Simulation summary

1. triclinic boron sulfide (space group P1, triclinic): r²SCAN volume 22.1 Å^3/atom [experimental value: B2S3 (P21/c): volume 20.04 Å³/atom (diffraction)]
2. orthorhombic barium thioaluminate (space group Cccm, orthorhombic): r²SCAN volume 25.8 Å^3/atom
3. cubic MoTi (space group Fd-3m, cubic): GGA-PBEsol volume 15.4 Å^3/atom
4. tetragonal BaFO2Sc (space group P4/mmm, tetragonal): r²SCAN volume 14.4 Å^3/atom
5. tetragonal dimolybdenum boride: r²SCAN volume 12.1 Å^3/atom [experimental value: volume 12.15 Å³/atom (diffraction)]
6. Tm4RhHg2Zn (space group I4/mmm): r²SCAN volume 22.1 Å^3/atom
7. HgTaS2 (space group P-6m2): vdW-DF-cx volume 21.0 Å^3/atom
8. monoclinic sodium trifluoroberyllate (space group P21, monoclinic): r²SCAN+rVV10 volume 11.5 Å^3/atom
9. monoclinic NaNbSi2O7·3H2O (space group Cc, monoclinic): r²SCAN volume 9.7 Å^3/atom
10. GaSeBr (space group Pmn21): HSE06+D3 volume 26.7 Å^3/atom
11. Na2SiTe4 (space group P-1): r²SCAN volume 36.8 Å^3/atom
12. rhombohedral Ba2O6PbTe (space group R-3, rhombohedral): HSE volume 16.2 Å^3/atom